Task: estimate the r²SCAN result for Na4P4O8N4H4·2H2O (C2/c, monoclinic).
Answer: calculated Eg 5.35 eV

Q: What does a fit to the RPA's screening (on r2SCAN's bands) give for LiCl (lithium chloride) (P63mc, hexagonal)?
A: The inverse screening radius is 1.24 Å⁻¹.

Task: estimate the DFT code (r2SCAN) result for WSe2, doped with 10^20.7 cm⁻³ Nb, grown at 1100 °C with anion share 0.5 (remark: an upper limit).
Answer: log₁₀(compensating charge density/cm⁻³) 12

Task: estimate the GGA-PBEsol result for the cation-first MgZn3Se2Te2-on-Ga2In2PAs3 heterojunction at a strain of +0%.
Answer: barrier layer strain (absolute value) 1.93 %

Task: estimate the band alignment in G0W0 (on r2SCAN's bands) result for the AgGaP2S6(001) surface (C2, monoclinic).
Answer: IP (G0W0) 6.67 eV and one-shot GW electron affinity at the most stable facet 4.67 eV

Q: What does a fit to the RPA's screening (on r2SCAN's bands) give for CsLaSe2 (cesium lanthanum selenide) (R-3m, rhombohedral)?
A: The inverse screening radius is 1.19 Å⁻¹.

Task: estimate the r2SCAN+rVV10 result for Tl2CO3 (thallium carbonate) (C2/m, monoclinic).
Answer: total magnetic moment per atom 0.00 μ_B/atom

Q: What does r²SCAN give for CsAc2Ag5Sn intermetallic (P-6m2, hexagonal)?
A: The enthalpy of formation is -0.31 eV/atom.

Q: What does HSE (25% exact exchange in Si, 33% in Ge) defect energies with mass action give for 10^19.63 cm⁻³ Ga-doped germanium grown at a temperature of 900 °C (remark: an upper limit)?
A: The log₁₀(compensating charge density/cm⁻³) is 12.

Task: estimate the r2SCAN+rVV10 result for Cu2As4S3Cl2 (P21/m, monoclinic).
Answer: crystal density 4.05 g/cm3, decomposition energy (negative if stable) 33 meV atom⁻¹ and cohesive energy Ec 3.30 eV/atom

Q: What does HSE (33% exact exchange) defect energies in mass action give for ZnTe, doped with 10^19.38 cm⁻³ P, grown at 1000 °C with anion share 0.2?
A: The common logarithm of the number of holes per cubic centimeter is 19.36 and the log₁₀(compensating charge density/cm⁻³) is 17.83.

Task: estimate the band alignment in G0W0 (on r2SCAN's bands) result for the ordered Hg0.25Zn0.75S(110) surface (I-42m, tetragonal).
Answer: IP (G0W0) 7.11 eV and one-shot GW electron affinity at the most stable facet 4.44 eV

Q: What does r²SCAN give for Na3AsOS3 (R3m, rhombohedral)?
A: The crystal density is 2.65 g/cm3, the decomposition energy (negative if stable) is 37 meV atom⁻¹ and the cohesive energy Ec is 3.38 eV/atom.

Task: estimate the GGA-PBE result for a (001)-oriented surface of RbRu2P2 (rubidium ruthenium phosphide) (I4/mmm, tetragonal) (alternative termination).
Answer: surface energy σ 0.52 J/m²

Task: estimate the r2SCAN with spin-orbit coupling result for BiBO3 (P21/c).
Answer: bandgap computed using r2SCAN with SOC 3.23 eV

Task: estimate the effective-mass theory with HSE06 parameters and dopant level, in ionisation statistics result for GaP containing 5×10¹⁶ magnesium atoms/cm³ at a strain of +0.28%.
Answer: temperature at which carriers freeze out 145 K

Task: estimate the HSE06+D3 result for TaOAt2 (C2/m, monoclinic).
Answer: calculated minimum vertical gap between the valence and conduction bands 1.56 eV, crystal density 9.48 g/cm3 and decomposition energy (negative if stable) -22 meV atom⁻¹

Q: What does VASP (PBEsol with hybrid band edges) give for 10^19.1 cm⁻³ Ga-doped silicon grown at a temperature of 950 °C?
A: The common logarithm of the number of holes per cubic centimeter is 19.10 and the log₁₀(compensating charge density/cm⁻³) is 13.25.

Q: What does VASP (PBEsol with hybrid band edges) give for 550 °C-annealed GaP with a GaAs content of 30% and beryllium doping of 10^18 cm⁻³ (growth conditions: 650 °C, anion share 0.57, 10^−1 bar hydrogen)?
A: The common logarithm of the number of holes per cubic centimeter is 17.92, the acceptor ionization energy is 0.0335 eV, the solid solubility as log10(atoms/cm³) is 18.87 and the supersaturation in energy terms is -0.311 eV.

As measured, ZrNiH (Cmcm) has a volume of 11.76 Å³/atom (diffraction).
Task: estimate the r²SCAN result for ZrNiH (Cmcm).
Answer: V/N 11.4 Å³/atom

Q: What does r²SCAN give for Co2PtCu intermetallic (P-3m1, trigonal)?
A: The crystal density is 12.81 g/cm3, the decomposition energy (negative if stable) is 25 meV atom⁻¹, the cohesive energy Ec is 4.86 eV/atom and the density of states at the Fermi level is 0.57 per eV per atom.

Q: What does r²SCAN give for the (112) surface of LaCu2B2C (I4/mmm)?
A: The surface energy σ is 1.09 J/m².

Q: What does GGA-PBE give for a (103)-oriented surface of Pt2Zn intermetallic (I4/mmm, tetragonal)?
A: The WF is 5.23 eV.

Q: What does r²SCAN give for MnNiZn (I4mm)?
A: The crystal density is 7.81 g/cm3, the decomposition energy (negative if stable) is 19 meV atom⁻¹, the cohesive energy Ec is 3.33 eV/atom and the density of states at the Fermi level is 0.46 per eV per atom.

Task: estimate the HSE result for Sr2BiGaO6 (strontium bismuth gallium oxide) (I4/m, tetragonal).
Answer: calculated minimum vertical gap between the valence and conduction bands 1.82 eV

Task: estimate the r2SCAN+rVV10 result for KGdBr4 (potassium gadolinium bromide) (P2/m, monoclinic).
Answer: enthalpy of formation -2.03 eV/atom

Q: What does r2SCAN+rVV10 give for MnBrCl (C2/m)?
A: The V/N is 24.6 Å³/atom.

Q: What does GGA-PBE give for Ba2Pt2Zn intermetallic (Immm, orthorhombic)?
A: The V/N is 26.5 Å³/atom.

Task: estimate the VASP (PBEsol with hybrid band edges) result for GaAs doped to 10^16.4 cm⁻³ with beryllium, grown at 600 °C in 10^−1 bar of hydrogen with the anion chemical potential a fraction 0.2 of the way from the anion-poor to the anion-rich limit, and subsequently annealed at 400 °C (remark: an upper limit).
Answer: log₁₀(compensating charge density/cm⁻³) 12

Task: estimate the r2SCAN+rVV10 result for SrLa3AlTe3 (strontium lanthanum aluminum telluride) (Pm-3m, cubic).
Answer: crystal density 5.53 g/cm3, decomposition energy (negative if stable) 50 meV atom⁻¹, cohesive energy Ec 4.73 eV/atom and density of states at the Fermi level 0.23 per eV per atom

Q: What does LDA against the same mixture give for LiAl(CO3)2 (R-3, rhombohedral) (compare: mixture)?
A: The LDA energy relative to the mixture of competing phases is -115 meV atom⁻¹.

Task: estimate the r2SCAN+rVV10 result for KInZr2O6 (potassium indium zirconium oxide) (P-1, triclinic).
Answer: total magnetic moment per atom 0.00 μ_B/atom